Computed values

HgIn2Te4 (I-42m)
functional: r²SCAN
elastic stiffness c33: 37.8 GPa
elastic stiffness c44: 18.3 GPa
measured: C33 44.7 GPa (defect stannite, single crystal, ultrasonic pulse superposition), C44 21.4 GPa (defect stannite, single crystal, 77 K or room temperature, ultrasonic pulse superposition)

perovskite ErFeO3
functional: r²SCAN+rVV10
remark: 4f levels left out
computed band gap: 1.62 eV
measured: ErFeO3 (Pnma): band gap 2.1 eV (nanostructure)

monoclinic GeP
functional: RPBE
remark: it relaxed far from the starting structure
heat of formation: -0.04 eV per atom
measured: formation enthalpy -21 kJ/mol (298.15 K)

beta-CdTeO3 (Pnma)
functional: r²SCANh
computed minimum direct band gap: 3.88 eV

inverse spinel CuFe2O4 (Imma)
functional: PBE+U
mean atomic volume: 11.0 Å³/atom

Zn2P2S6 (C2/m), on the r2SCAN+rVV10 structure
functional: HSE
computed minimum direct band gap: 3.57 eV

spinel NiCr2O4 (Fd-3m)
functional: GGA-PBEsol
total magnetic moment per atom: 0.14 μB/atom
measured: saturation moment per atom 0.043 μB (spinel)

Pr3Ga3Ge2O10S3 (P-62c)
functional: vdW-DF3-opt2
lattice parameter a: 10.099 Å
cell length c: 7.400 Å